First-principles data

HSE06@PBE gives SnGe$_{3}$S$_{4}$ [#8] a theoretical bandgap of 0.71 eV. Experiment gives Ge0.75Sn0.25S (Pnma) a band gap of 1.4 eV (nanostructure, diffuse reflectance).

GW (G0W0 from PBE) predicts that GaAl3N4 [P3m1] (+1.6% uniaxial strain along [0001], other dimensions held) has a theoretical E$_{g}$^dir of 4.796 eV. When Al0.75Ga0.25N (alloy, wurtzite, P63mc) is measured, the band gap is 5.25 eV (film, 300 K, deep-UV photoluminescence).